Q: What does LAK give for Sr21Zn41Si3P40 (#143)?
A: The mass per unit volume is 4.34 g/cm³ and the decomposition energy (negative if stable) is 27 meV atom⁻¹.

As measured, ScAlO3 (Pnma) has a bulk modulus of 218 GPa (isothermal equation of state from diffraction to 5.2 GPa).
Task: estimate the DFT-r2SCAN result for scandium orthoaluminate (#148).
Answer: B0 217 GPa

Q: What does DFT-r2SCAN give for ZrRe15O32 (#5) (remark: the magnetic order is undecided)?
A: The magnetization M is 0.00 μB/atom.

Task: estimate the DFT-r2SCAN result for CaAl3 (#221).
Answer: rigidity modulus 61 GPa and E-modulus 138 GPa

Q: What does DFT-r2SCAN give for Mo3NH3 (#164)?
A: The formation enthalpy is -0.04 eV/atom.

Q: What does DFT-HSE06 give for Cs2NaYBr6 (#166)?
A: The computed bandgap is 5.44 eV.

Q: What does DD-r2SCANH give for LiSiBO4 (#82)?
A: The DD-r²SCANH Eg(min. direct) − Eg(fundamental) is 0.52 eV.

Task: estimate the DFT-r2SCAN result for Pt2Hf7N6 (#164) (remark: with spin-orbit coupling).
Answer: decomposition energy (negative if stable) 131 meV atom⁻¹

Q: What does DFT-r2SCAN give for La5Ta2O12 (#12)?
A: The magnetization M is 0.00 μB/atom.

Q: What does r2SCAN+rVV10 give for La2Ru (#139)?
A: The formation enthalpy is -0.15 eV/atom.

Task: estimate the r2SCAN+rVV10 result for SrCuSi (#194).
Answer: magnetization M 0.00 μB/atom

Task: estimate the DFT-r2SCAN result for Sr6PbGeO2 (#155).
Answer: magnetization M 0.00 μB/atom